Simulation summary

* Co₂RhRu [P3m1], biaxially strained by +0.75% in the (0001) plane: DFT-PBE net magnetization 0.79 Bohr magnetons per atom
* In₂Ni [I4/mmm]: SevenNet-0 (machine-learned potential) (remark: without LO-TO splitting) top zone-centre optical mode 120 1/cm
* NiRuSi₂ [P2₁]: DFT (r2SCAN) minimum distance from Ni to its nearest neighbors 2.347 Å, longest Ni bond length in the first coordination shell 2.888 Å
* cadmium metal [Fm3̄m]: DFT (r2SCAN) V/N 21.7 Å^3/atom [expt.: Cd (P63/mmc): volume 21.59 Å³/atom (diffraction)]
* WMoO6 [P4/mmm]: DFT-PBEsol lattice parameter a 3.793 Å, lattice constant c 7.586 Å, volumetric mass density 5.716 g cm⁻³, ⟨dNN⟩ 1.895 Å, minimum distance from Mo to its nearest neighbors 1.893 Å, longest Mo bond length in the first coordination shell 1.897 Å
* delta′-niobium mononitride: MS2 mean density of states in a window of roughly ±0.2 eV centred on EF 0.191 states/eV per atom, average Fermi velocity 4.317 10⁵ m/s
* YLuO₃ [P3m1], -0.5% [112̄0] uniaxial strain: PET-OMat-S (machine-learned potential) V/N 13.2 Å^3/atom
* Cs2SnF6 [Fm-3m]: DFT-PBEsol (remark: without LO-TO splitting) top zone-centre optical mode 539 1/cm